First-principles data

Cu₃Ni₂ (space group C2/m, No. 12) / PBEsol / mean atomic volume 11 Å³/atom
Co (space group Fm-3m) / PBEsol / density of electronic states g(E) within roughly 0.4 eV on either side of the Fermi level 1.144 states/eV per atom / spin polarization near E_F -61.17 % / maximum local spin moment 1.618 μB; vs experimental value: Co (cubic close-packed (fcc), nanocrystalline, Fm-3m): ordered moment = 1.8 μB (film, 21.6 nm, for Co, 300 K, SQUID magnetometry)
CdHgSe₄Zn₂ (space group P4̄2m, No. 111) / Stillinger-Weber (force field) / mean atomic volume 25 Å³/atom
ZrBeSi (space group P63/mmc), (11-20) surface, 7.4 Å film / PBE (remark: doubtful: the k-points may have missed a band edge, or a crossing of bands) / CBM depth below vacuum 4.5 eV
HfO₈TiVW (space group P2, No. 3) / PBEsol / calculated density 6.674 g/cm^3 / average nearest-neighbor distance 1.939 Å / lattice constant a 5.476 Å / lattice parameter b 5.474 Å / c-axis length 5.577 Å / cell angle beta (conventional cell) 118.7 degrees
LiMnNbO₄ (space group P4₃22, No. 95), N at the O position (N_O) (site 1 of 2), 1 in every 16 substituted / PBE+U (remark: doubtful) / calculated largest eigenvalue gap in the neighborhood of the Fermi level 1.097 eV
MoSSe (space group P3̄m1, No. 164), two-dimensional crystal, 2 monolayers / r²SCAN / ionization potential (IP) 4.7 eV
β-GaSe (space group P63/mmc), sheet, 2 layers / r2SCAN+D3(BJ) / CBM depth below vacuum 3.8 eV; vs experimental value: GaSe (phase not stated): electron affinity = 3.35 eV
ordered PbS₀.₅Se₀.₅ (space group R3̄m, No. 166) / PBEsol (remark: doubtful: it includes the strain energy of another functional's geometry) / ΔH_f -0.5 eV/atom
D022 niobium trialuminide (space group I4/mmm, No. 139) / PBEsol / calculated energy gap 0.0 eV; vs experimental value: NbAl3 (tI8 (Al3Ti type), I4/mmm): band gap = 0 eV (a metal, no gap)
AlCOSc (space group R3̄m, No. 166) / r²SCAN / lattice constant a 3.274 Å / c-axis length 30.11 Å; vs experimental value: a = 3.26, c = 30.116 Å (293 K, X-ray diffraction)
WS₂ (tungsten(IV) sulfide), neutral missing S atom (v_S) in a sheet, 36-atom supercell / revTPSS / calculated largest eigenvalue gap in the neighborhood of the Fermi level 1.321 eV / calculated highest occupied to lowest unoccupied eigenvalue gap 1.321 eV
ordered PdGe₀.₅Si₀.₅ (space group Pmn2₁, No. 31) / PBEsol / lattice constant a 3.475 Å / lattice parameter b 5.688 Å / c-axis length 6.155 Å / calculated density 8.559 g/cm^3 / average nearest-neighbor distance 2.462 Å / avg. distance from Pd to its 10 NNs 2.691 Å
WO₃ (tungstic oxide) (space group Pmmn, No. 59), Nb at the W position (Nb_W), 1-in-8 doping, with -1% equibiaxial strain parallel to (100) / PBEsol (remark: doubtful) / substitution energy 0.3 eV
MgSiN2 (space group R-3m), (11-20) surface, 4.2 Å film / PET-MAD-S 1.6 (machine-learned potential) / surface energy γ 2.9 J m⁻²
ordered Mg₀.₇₅Zn₀.₂₅Se (space group R3̄m, No. 166), (112̄0) surface plane, 3.8 Å thick / PBEsol / ionization potential (IP) 6.4 eV
L21 AlCo₂Fe, (110) surface plane, 6.0 Å thick / WC / WF 4.6 eV
costibite cobalt sulfoantimonide (space group Pmn2₁, No. 31) / PBE / density of electronic states g(E) within roughly 0.4 eV on either side of the Fermi level 0.238 states/eV per atom
Co₃IrSi₄ (space group R3, No. 146) / r²SCAN / lattice constant a 6.339 Å / c-axis length 7.795 Å
Al₂B₄N₃P₃ (space group C2, No. 5) / r2SCAN+rVV10 (remark: doubtful: it includes the strain energy of another functional's geometry) / ΔH_mix relative to AlB₂N₃ (I4̄m2) and AlB₂P₃ (I4̄m2) 467.9 meV per atom
TiMoN (space group Imma), (100) surface, 6.2 Å film / r²SCAN / WF 3.6 eV
PdS₃Se₃Ta₂, two-dimensional crystal / PBE / lattice constant a 3.327 Å / lattice parameter b 18.76 Å / average nearest-neighbor distance 2.467 Å / thickness d from the bottommost to the topmost atom 3.844 Å / avg. distance from S to its 3 NNs 2.448 Å
PtSSe (space group P2₁/m, No. 11), two-dimensional crystal, 2 monolayers / PBE+rVV10L / CBM depth below vacuum 4.7 eV
orthorhombic CuO₂Sr, (001) surface plane, 8.0 Å thick / LDA / calculated energy gap 0.5 eV; vs experimental value: bulk CuO2Sr (Cmcm): band gap = 1.42 eV (single crystal, 300 K, polarized absorption)